We ran DFT (PBEsol) on ZrCrN2 (space group P-6m2) (lattice parameters set to ZrWN2 values) and found that its mean nearest-neighbor separation is 2.102 Å and its average Cr-site bond length (5 nearest neighbors) is 2.137 Å. When In4Se3S (space group P3m1) is calculated with PET-OMat-S+D3(BJ) (machine-learned potential), the lowest zone-center optical phonon frequency (negative if imaginary) is 10.43 cm-1. We ran DFT (PBE) on CoPt2Si6 (space group P-3m1) and found that its enthalpy of formation is -0.45 eV atom⁻¹. When RbBSe3 (space group P21/c) is calculated with r2SCAN meta-GGA, the shortest Se nearest-neighbour distance is 2.046 Å and the largest Se–ligand distance in the first coordination shell is 2.088 Å. We ran r2SCAN meta-GGA on In2ScLaO6 (space group P-6m2) and found that its elastic constant C13 is 77.56 GPa, its elastic constant C33 is 193.7 GPa, its elastic constant C44 is 33.38 GPa and its VRH Poisson's ratio is 0.426. We ran DFT-LDA on MnFe2Ni (space group P4/mmm) (+2% uniaxial strain along [001]) (remark: doubtful) and found that its mean density of states in a window of roughly ±0.2 eV centred on EF is 1.314 states/eV per atom, its mean Fermi speed is 2.821 10⁵ m/s, its spin polarisation near the Fermi level is -1.89 %, its largest atomic spin magnetic moment is 1.278 μ_B, its elastic strain energy is 2.813 meV/atom and its uniaxial stress σ (positive in tension) is 4.625 GPa. When CaSrHf2O6 (space group P4/mmm) (under 2.5 GPa pressure) is calculated with HSE06@PBE, the calculated smallest direct gap is 5.920 eV. We ran PET-OMat-S (machine-learned potential) on In2Ni3Sn2 (space group C2/m) (remark: doubtful: it relaxed to a cell whose proportions differ from the given one's by over 8%) and found that its enthalpy of formation is 0.03 eV atom⁻¹. When B2 AlPd (space group Pm-3m) is calculated with PBE+SOC (remark: doubtful), the mean Fermi speed is 9.919 10⁵ m/s. When a freestanding sheet of BiSbTe3 (+0.8% in-plane biaxial strain) is calculated with PBEsol+D3(BJ), the calculated band gap is 0.72 eV. We ran DFT-LDA on AuSbS2 (space group C2/m) (under 1 GPa pressure) and found that its DOS(EF) is 0.235 states/eV per atom and its mean Fermi speed is 8.344 10⁵ m/s. We ran DFT (PBEsol) on α-quartz SiO2 (space group P3121) and found that its volume is 12.9 Å3/atom. In experiments on SiO2 (P3121), the volume is 12.58 Å³/atom (diffraction). We ran PBE+D3(BJ) on SnCdO2 (space group P4mm) (remark: doubtful) and found that its a is 3.935 Å. When Y3BiO4Se2 (space group Amm2) (-0.5% biaxial strain in the (010) plane) is calculated with DFT (PBEsol), the effective mass of electrons is 0.92 m₀. When PbFeO2 (space group P4/mmm) is calculated with DFT (PBE), the volume is 14.3 Å3/atom. We ran vdW-DF-C09 on ordered W0.25Mo0.75S2 (space group Imm2) (biaxial ε∥ = +1%, (010) plane) and found that its hole effective mass mh* harmonically averaged over directions is 0.655 m₀.